According to PET-OMat-S (machine-learned potential), CdGeN2 (P3m1) has a bulk modulus B of 113 GPa.
According to PBEsol+D3(BJ), gallium aluminum phosphide (Ga7AlP8) (P-4m2, no. 115) has a hole effective mass (harmonic mean over directions) of 0.225 m₀.
According to PBEsol, CuPt-ordered In2AsSb (R3m, no. 160) (biaxially strained by +1.5% in the (10-10) plane) has a strain energy of 3.682 meV atom⁻¹ and an average in-plane stress (tensile positive) of 1.255 GPa.
At the PET-OMat-S (machine-learned potential) level, NaSmNi4Si2 (P-6m2) shows a cell volume per atom of 17 Å³/atom.
According to PBE, PbMgSSe (P3m1, no. 156) has a density of 4.574 g/cc, a mean nearest-neighbour distance of 2.640 Å, a lattice parameter a of 4.302 Å, a lattice constant c of 23.27 Å and an average distance from the Mg site to its 4 nearest neighbors of 2.591 Å.
According to PBE, Na4AsBr (I4/mmm, no. 139) (-3% equibiaxial strain in (001), other strain components zero) has a minimum optical phonon frequency ω_min at the Γ point (imaginary modes negative) of 49.49 1/cm.
At the r²SCAN+D3(BJ)-ATM level, hafnium niobium titanium oxide (HfNbTi2O8) (Cmm2, no. 35) (shear strain of +3% between the [100] and [001] directions) shows a largest on-site spin moment of 0.308 μ_B.
At the r2SCAN level, rutile nickelous fluoride (P4_2/mnm, no. 136) shows a cell volume per atom of 11 Å³/atom. When it is measured, the volume is 11.11 Å³/atom (diffraction).